A-site-ordered perovskite CaCu3Mn4O12
functional: GGA-PBE
largest atomic moment: 2.25 μB
magnetisation: 0.55 T
lead of parallel spins over the best other order: 23 meV per magnetic atom

orthorhombic CsLi2FeF6 (Immm)
functional: r²SCAN
largest atomic moment: 4.05 μB
magnetisation: 0.00 T
lead of parallel spins over the best other order: -2 meV per magnetic atom

tetragonal KCo4S4 (I4/m)
functional: r²SCAN
largest atomic moment: 2.03 μB
magnetisation: 0.00 T
size of the spin polarisation at Fermi level: 0.0 %
lead of parallel spins over the best other order: -93 meV per magnetic atom

orthorhombic Co3O4 (Pmma)
functional: r²SCAN
largest atomic moment: 2.46 μB
magnetisation: 0.00 T
lead of parallel spins over the best other order: -20 meV per magnetic atom
experiment: Co3O4 (spinel, Fd-3m): ordered moment 3.26 μB (for Co, 4.2 K, Co2+ on tetrahedral A sites)

monoclinic RuIrSi2 (P2_1)
functional: r²SCAN
largest atomic moment: 0.41 μB
magnetisation: 0.16 T
size of the spin polarisation at Fermi level: 13 %
lead of parallel spins over the best other order: 0.0 meV per magnetic atom

orthorhombic Ba2FeO3 (Immm)
functional: HSE
largest atomic moment: 3.40 μB
magnetisation: 0.00 T
lead of parallel spins over the best other order: -73 meV per magnetic atom

cubic Cu3CdFe4O12 (Im-3)
functional: r²SCAN
largest atomic moment: 3.14 μB
magnetisation: 0.80 T
size of the spin polarisation at Fermi level: 74 %

cubic HgCr2O4 (Fd-3m)
functional: GGA-PBEsol
largest atomic moment: 2.35 μB
magnetisation: 0.00 T
lead of parallel spins over the best other order: -11 meV per magnetic atom
experiment: ordered moment 1.74 μB (for Cr, assuming a single magnetic phase, at a low temperature, by neutron diffraction, on a polycrystal)

monoclinic Mn(NH3)O (P2_1/m)
functional: r2SCAN+rVV10
largest atomic moment: 3.83 μB
magnetisation: 0.00 T
lead of parallel spins over the best other order: -133.6 meV per magnetic atom

BiFeO3 (P31c)
functional: r2SCAN+U
largest atomic moment: 3.93 μB
magnetisation: 0.00 T
lead of parallel spins over the best other order: -137 meV per magnetic atom
experiment: BiFeO3 (perovskite, R3c): ordered moment 3.7 μB (for Fe, neutron diffraction); BiFeO3 (rhombohedral R3c): saturation magnetisation 0.0149 T (film, 298 K, weak ferromagnetism, maximum field 30 kOe, substrate contribution subtracted, magnetic hysteresis loop)

monoclinic Na2OsVO6 (C2/m)
functional: r2SCAN+U
largest atomic moment: 0.68 μB
magnetisation: 0.00 T
size of the spin polarisation at Fermi level: 0.0 %
lead of parallel spins over the best other order: -93 meV per magnetic atom

tetragonal Fe5CoGa2 (P4/mmm)
functional: r²SCAN
largest atomic moment: 2.69 μB
magnetisation: 1.71 T
size of the spin polarisation at Fermi level: 18 %
lead of parallel spins over the best other order: 132 meV per magnetic atom

Mn2Hf3Ta2O13 (Cm)
functional: GGA-PBE
largest atomic moment: 3.94 μB
magnetisation: 0.00 T
lead of parallel spins over the best other order: -49 meV per magnetic atom

monoclinic NaCaVF5 (Cc)
functional: r2SCAN+U
largest atomic moment: 2.21 μB
magnetisation: 0.00 T
lead of parallel spins over the best other order: -5 meV per magnetic atom

Na5Fe2Cr3S10 (C2/m)
functional: r²SCAN
largest atomic moment: 3.83 μB
magnetisation: 0.00 T
lead of parallel spins over the best other order: -55 meV per magnetic atom

rhombohedral LiMnSe2 (R3m)
functional: r²SCAN
largest atomic moment: 3.87 μB
magnetisation: 0.49 T
size of the spin polarisation at Fermi level: 100 %
lead of parallel spins over the best other order: 40 meV per magnetic atom

rhombohedral AlCrN2 (R-3m)
functional: r²SCAN
largest atomic moment: 2.33 μB
magnetisation: 0.00 T
lead of parallel spins over the best other order: -215 meV per magnetic atom

Fe3V3O10 (P-1)
functional: r2SCAN+U
remark: the magnetic order is undecided
largest atomic moment: 3.89 μB
magnetisation: 0.77 T

monoclinic Ag2CuF4 (P2_1/c)
functional: GGA-PBE
largest atomic moment: 0.67 μB
magnetisation: 0.00 T
lead of parallel spins over the best other order: 0.0 meV per magnetic atom

orthorhombic CoFeS2 (Pccm)
functional: r2SCAN+rVV10
largest atomic moment: 2.91 μB
magnetisation: 0.00 T
size of the spin polarisation at Fermi level: 0.0 %

tetragonal Ba4Fe2O7 (P4/mmm)
functional: r2SCAN+U
largest atomic moment: 3.73 μB
magnetisation: 0.00 T
lead of parallel spins over the best other order: -177 meV per magnetic atom

FeCrO3 (R3c)
functional: PBE+U
largest atomic moment: 3.79 μB
magnetisation: 0.00 T
lead of parallel spins over the best other order: -148 meV per magnetic atom

tetragonal Mn4Ir6P (I4/mmm)
functional: r²SCAN
largest atomic moment: 3.53 μB
magnetisation: 0.00 T
size of the spin polarisation at Fermi level: 0.0 %
lead of parallel spins over the best other order: -278.2 meV per magnetic atom

ZnCo2Ti3N3 (P4/mmm)
functional: r²SCAN
largest atomic moment: 1.05 μB
magnetisation: 0.00 T
size of the spin polarisation at Fermi level: 0.0 %
lead of parallel spins over the best other order: -59 meV per magnetic atom

KReCl5 (C2/c)
functional: r²SCAN
largest atomic moment: 1.73 μB
magnetisation: 0.00 T
lead of parallel spins over the best other order: -5 meV per magnetic atom

triclinic Fe2(AsO4)(PO4) (P1)
functional: r2SCAN+U
largest atomic moment: 3.85 μB
magnetisation: 0.00 T
lead of parallel spins over the best other order: -13 meV per magnetic atom

BeCr2S4 (Imma)
functional: r²SCAN
remark: the magnetic order is undecided
largest atomic moment: 2.72 μB
magnetisation: 0.00 T
lead of parallel spins over the best other order: -8 meV per magnetic atom

orthorhombic TlMnZrF7 (Cmcm)
functional: r2SCAN+U+rVV10
remark: the magnetic order is undecided
largest atomic moment: 4.28 μB
magnetisation: 0.00 T
lead of parallel spins over the best other order: 0.0 meV per magnetic atom

monoclinic LiFeBr4 (P2_1/c)
functional: r2SCAN+rVV10
largest atomic moment: 3.76 μB
magnetisation: 0.00 T
lead of parallel spins over the best other order: -10 meV per magnetic atom

Fe3Co3Si2 (R3m)
functional: r²SCAN
largest atomic moment: 2.96 μB
magnetisation: 1.48 T
size of the spin polarisation at Fermi level: 100 %
lead of parallel spins over the best other order: 87 meV per magnetic atom
experiment: Fe1.5Co1.5Si (alloy, Fm-3m): saturation moment per atom 1.405 μB (1.8 K, SQUID magnetometry)

Rb3U4O13 (Cmcm)
functional: r2SCAN+U
largest atomic moment: 0.90 μB
magnetisation: 0.04 T
lead of parallel spins over the best other order: 413 meV per magnetic atom

Rb2CoSe2 (Ibam)
functional: r²SCAN
largest atomic moment: 2.32 μB
magnetisation: 0.00 T
lead of parallel spins over the best other order: -95 meV per magnetic atom